Simulation summary

Calculations on bixbyite In2O3 [Ia-3] with DFT (PBEsol) yield a V/N of 13.2 Å³ per atom. Experimentally, it has a volume of 12.94 Å³/atom (diffraction).
With DD-r2SCANH, we obtain for Pb2ZrTiO6 [P4/mmm] a lowest photon energy hν with α ≥ 10 μm⁻¹ of 4.249 eV, a reflectivity at 589 nm of 18.89 %, a n(589 nm) of 2.538, an absorption index k at 589 nm of 0.000, a n(193 nm) of 2.464 and an absorption index k at 193 nm of 1.872. In experiments on PbZr0.5Ti0.5O3 (alloy, P4mm), the refractive index is 2.54 (film, ellipsometry at 633 nm).
With r2SCAN meta-GGA, we obtain for Pt2Ni2CuRu3 [I4mm] an E_f of 0.13 eV atom⁻¹.
With PET-MAD-S 1.6 (machine-learned potential), we obtain for spinel TiS2 a V/N of 19.6 Å³ per atom. Experimentally, TiS2 (C2/m) has a volume of 39.12 Å³/atom (diffraction).
Calculations on trigonal BaEuIrZn6 [P3m1, No. 156] with r2SCAN+SOC yield a total magnetic moment per atom of 0.78 Bohr magnetons per atom.
Calculations on orthorhombic TiPtAu7 [Imm2, No. 44] with DFT (PBEsol) (remark: doubtful: it relaxed to a cell whose proportions differ from the given one's by over 8%) yield an E_f of -0.14 eV atom⁻¹.
With DFT (PBEsol), we obtain for tetragonal PdNiInSn [P4mm, No. 99] a V/N of 17.3 Å³ per atom.
With DFT (PBEsol), we obtain for orthorhombic Ta6V2Pd [Immm, No. 71] (+0.5% uniaxial strain along [010]) a mean density of states in a window of roughly ±0.2 eV centred on E_F of 0.870 states/eV per atom, a strain-induced change in total energy of 0.277 meV atom⁻¹ and an axial stress under uniaxial loading (tensile positive) of 0.996 GPa.
With HSE06+D3(BJ), we obtain for monoclinic C4Br6 [C2/m, No. 12] (remark: doubtful) a CBM effective mass of 1.59 m_e.
With DFT (PBEsol), we obtain for cubic AuGeSb [F-43m, No. 216] (+2% uniaxial strain along [110]) a mean density of states in a window of roughly ±0.2 eV centred on E_F of 0.275 states/eV per atom, a mean Fermi speed of 7.691 10⁵ m/s, a strain-induced change in total energy of 1.096 meV atom⁻¹ and an axial stress under uniaxial loading (tensile positive) of 0.921 GPa.
With HSE06 hybrid DFT, we obtain for orthorhombic LaTaN2O [Fmmm, No. 69] a V/N of 13.0 Å³ per atom.
With DFT (PBEsol), we obtain for monoclinic In2AlGa2P4As [Cm, No. 8] a hole eff. mass (directional harmonic avg.) of 0.330 m_e.
Calculations on orthorhombic Fe6Al5Ge [Cmmm, No. 65] with DFT (PBEsol) yield a lattice parameter a of 4.018 Å, a lattice parameter b of 12.06 Å, a lattice constant c of 5.680 Å, a volumetric mass density of 6.548 g/cc and an avg. NN distance r_NN of 2.434 Å.
Calculations on BaMgYTaO6 [F-43m] with DFT-LDA yield a V/N of 12.2 Å³ per atom.
With HSE06 hybrid DFT, we obtain for rhombohedral Sn5STe4 [R-3m, No. 166] (-1% biaxial strain in the (10-10) plane) a computed E_gap of 0.00 eV.
With DSH, we obtain for monoclinic Sn4H8N2S2 [C2/c, No. 15] (-2% biaxial strain in the (001) plane) a computed minimum direct band gap of 3.556 eV.